DFT results

rock-salt RbF in Fm3̄m, cubic by PBE+D3 -> calculated E_gap 5.66 eV [measured: band gap = 10.3 eV (NaCl structure)]
MnPSe₃ in R3̄, rhombohedral by optB86b-vdW -> spin contribution to the Mn magnetic moment 4.16 μB [measured: ordered moment = 4.666 μB (layered rhombohedral, powder, for Mn, 15 K, neutron magnetic PDF)]